First-principles data

formula; space group; system; method; remark; result; observed
Ti3Al; Pm-3n; on the lattice of V3Al; DFT-PBEsol; -; calculated band gap 0.00 eV; unstrained Ti3Al (P63/mmc): band gap = 0 eV (metallic, no gap)
MoO6W; P3m1, #156; P3m1-type order, 33% pairs of dissimilar atoms; DFT-HSE06; -; "density 5.577 g/cm³; mean distance to the nearest neighbour 1.763 Å; lattice constant a 5.389 Å; lattice constant c 13.35 Å"; -
AsSc4Se3Te; P-1, #2; P-1-type order, 44% pairs of dissimilar atoms; DFT-PBEsol; -; formation energy -1.50 eV/atom; -
Hg2MgO3; Cmc2_1, #36; -; SevenNet-l3i5 (machine-learned potential); -; formation energy -0.98 eV/atom; -
AsFO; Cc, #9; -; r2SCAN+D3(BJ); -; hole mass (harmonic mean over directions) 1.790 m_e; -
niobium monotelluride; P6_3/mmc, #194; -; AM05; -; density of states within about 0.4 eV of the Fermi level 0.707 states/eV per atom; -
As3Rh4SbZr4; P-43m, #215; [001] axis strained uniaxially by -1.5%; DFT-HSE06; doubtful; mean electron effective mass 0.32 m_e; -
Hg2STe2Zn; P3m1, #156; -; DFT-PBEsol; without LO-TO splitting; highest zone-center phonon frequency 253 cm-1; -
AlGa3In2Zn2; Immm, #71; -; DFT-r2SCAN; -; volume 18.8 Å³/atom; -
Al2Mo2Ti; P4/mbm, #127; -; DFT-r2SCAN; -; density of states within about 0.2 eV of the Fermi level 0.317 states/eV per atom; -
L10 FeNi; -; P = 2 GPa; WC; -; "density of states within about 0.2 eV of the Fermi level 0.641 states/eV per atom; mean Fermi velocity 4.473 10⁵ m/s; spin polarisation near the Fermi level -20.82 %; largest spin moment on one atom 2.495 μB"; FeNi (alloy, Fm-3m) at ambient pressure: ordered moment = 2.6 μB (for Fe, neutron diffuse scattering)
AsBiGa2; I-42d, #122; -; AM05; -; volume 27.5 Å³/atom; -
In4STe5; C2/m, #12; -; DFT-HSE06; -; calculated band gap 0.00 eV; -
Cu2Sn4VZr; P4mm, #99; constrained to the ZrVCu2Ge4 lattice; DFT-PBEsol; -; "elastic constant C33 317.7 GPa; elastic constant C44 112.8 GPa; Poisson's ratio (Hill average) 0.332; longitudinal speed of sound in a polycrystal 6.242 km/s; transverse speed of sound in a polycrystal 3.131 km/s; elastic Debye temperature 424.8 K"; -
AsIrZr; P4_2/mmc, #131; -; r2SCAN+SOC; -; density of states within about 0.4 eV of the Fermi level 0.585 states/eV per atom; -
Ru2Ir9Co; P4/mmm; +1.2% biaxial strain in the (001) plane; MS1; -; "density of states within about 0.4 eV of the Fermi level 0.882 states/eV per atom; spin polarisation near the Fermi level 6.79 %"; -
BaSr2Lu2O6; I4/mmm; on the lattice of BaSr2Sc2O6; r2SCAN+D3(BJ)-ATM; -; mean electron effective mass 1.02 m_e; -
A15 Fe; Pm-3n; -; WC; -; net magnetic moment 2.44 μB/atom; Fe (Im-3m): saturation moment per atom = 2.22 μB (magnetization)
CTi2; P-3m1; on the lattice of CV2; SevenNet-0 (machine-learned potential); -; "shear modulus (Hill average) 112.4 GPa; Young's modulus (Hill average) 305.3 GPa; elastic constant C11 617.7 GPa; elastic constant C12 276.1 GPa; elastic constant C13 254.3 GPa; elastic constant C33 459.6 GPa"; -
GaKSe2; I-42d, #122; -; DFT-PBEsol; -; lowest optical phonon at the zone centre (negative if imaginary) 44.61 cm⁻¹; -
Cl2OZn2; Fddd, #70; [001] axis strained uniaxially by +0.5%; DFT-HSE06; -; "lattice constant a 6.611 Å; lattice constant b 9.977 Å; lattice constant c 10.58 Å; density 4.144 g/cm³; mean distance to the nearest neighbour 2.174 Å; shortest distance from Cl to its first shell of neighbours 2.441 Å"; -
C6H12Se2; P-1, #2; P = 1 GPa; DFT (LDA); -; calculated smallest direct gap 1.846 eV; -
Al7P4Sb3; R3; -2% biaxial strain in the (11-20) plane; mBJ; -; calculated smallest direct gap 2.026 eV; -
Hf4Ru5Zn; P4/mmm; at 10 GPa; DFT-r2SCAN; -; "lattice constant a 3.169 Å; lattice constant c 15.39 Å; density 13.80 g/cm³; mean distance to the nearest neighbour 2.693 Å; shortest distance from Zn to its first shell of neighbours 2.633 Å; longest distance from Zn to its first shell of neighbours 3.169 Å"; -